DFT results

ThCuPO [P4/nmm], -1% biaxial strain in the (110) plane
functional: r²SCAN
a-axis lattice constant: 3.890 Å
c lattice constant: 8.223 Å
mass density: 9.146 g cm⁻³
average nearest-neighbor distance ⟨dNN⟩: 2.384 Å
shortest bond length from P to its first coordination sphere: 2.386 Å
longest center-to-vertex distance in the P coordination polyhedron: 2.386 Å
experiment: unstrained ThCuPO (P4/nmm): a = 3.894 Å